DFT results

[PET-OMAD-S (machine-learned potential)] CuS₂ [Pnnm]: E_f = -0.20 eV per atom
[DFT (PBEsol)] Cs₄Ba₃Na₅ [Amm2]: E_f = 0.04 eV per atom
[PBE+D3(BJ)] BiSb₃Se₂Te₄ [Pm]: E_f = -0.21 eV per atom
[MACE-MPA-0 (machine-learned potential)] SrHfZn2 [P4/mmm]: E_f = -0.10 eV per atom
[DFT (PBEsol)] ScNbS₄ [P2/m] (remark: doubtful: it includes the strain energy of another functional's geometry): E_f = -1.33 eV per atom
[LAK] ScTaO₄ [P2₁] (remark: doubtful: it includes the strain energy of another functional's geometry): E_f = -3.52 eV per atom
[WC] In₄Ga₂P₃Sb₃ [C2] (remark: doubtful: it includes the strain energy of another functional's geometry): E_f = -0.14 eV per atom
[SevenNet-0 (machine-learned potential)] Hf₃ZrMoWN₆ [R3]: E_f = -1.06 eV per atom
[PET-OMat-S (machine-learned potential)] Ga3Al2PSbAs3 [Cm]: E_f = -0.33 eV per atom
[DFT (PBEsol)] HfSiC2 [R3m]: E_f = -0.03 eV per atom
[DFT (PBEsol)] ScAl2BiO6 [R3]: E_f = -2.75 eV per atom
[DFT (PBE)] MnP-type PtSi: E_f = -0.66 eV per atom; vs lab value: formation enthalpy -120 kJ/mol (298.15 K)